Experiment gives KCO2H (Cmcm) a formation enthalpy of -679.7 kJ/mol, or -1.409 eV/atom (298.15 K, critically evaluated thermochemical data).
Task: estimate the r2SCAN result for KCO2H (Cmcm).
Answer: heat of formation -1.4 eV/atom

Q: What does LDA give for Sc4Se3Si (Cmmm) (remark: doubtful: it includes the strain energy of another functional's geometry)?
A: The heat of formation is -1.6 eV/atom.

Task: estimate the TPSS result for Hg3PbSSe3 (P3m1) (remark: doubtful: it includes the strain energy of another functional's geometry).
Answer: heat of formation -0.2 eV/atom

Task: estimate the r2SCAN result for Ba4N4ClF (C2).
Answer: heat of formation -1.6 eV/atom

Q: What does r2SCAN+D3(BJ) give for C18H14N2O2Se2 (P2_1/c)?
A: The heat of formation is -0.1 eV/atom.

Task: estimate the LDA result for GeMg2O4Sn (Cm) (remark: doubtful: it includes the strain energy of another functional's geometry).
Answer: heat of formation -2.1 eV/atom

Q: What does PBEsol give for LuSSeTe2Y3 (Pm)?
A: The heat of formation is -1.6 eV/atom.

Q: What does PBEsol give for ordered Sc1.5Ga0.5N (P6_3/mmc)?
A: The heat of formation is -1.6 eV/atom.

Task: estimate the MS1 result for Co2NbGe2 (P4/mbm) (remark: doubtful: it includes the strain energy of another functional's geometry).
Answer: heat of formation -0.2 eV/atom

Q: What does PET-OMAD-S (machine-learned potential) give for Bi3SbSe3 (P21/m)?
A: The heat of formation is -0.2 eV/atom.

Q: What does RPA@r2SCAN give for ClGaS (P3m1)?
A: The heat of formation is -1.1 eV/atom.

Task: estimate the PET-OMat-S (machine-learned potential) result for TaVSi (P-62m).
Answer: heat of formation -0.6 eV/atom

Task: estimate the HSE06 result for TaIr3 (I4/mmm).
Answer: heat of formation -0.8 eV/atom

Task: estimate the SevenNet-0 (machine-learned potential) result for RuN3O3Cl (P63mc) (remark: doubtful: it includes the strain energy of another functional's geometry).
Answer: heat of formation -0.2 eV/atom

Q: What does r2SCAN+rVV10 give for MoSe8Ti2Zr (C2/m)?
A: The heat of formation is -1.1 eV/atom.

Task: estimate the r2SCAN result for ordered LaP0.5As0.5 (P4/mmm).
Answer: heat of formation -1.8 eV/atom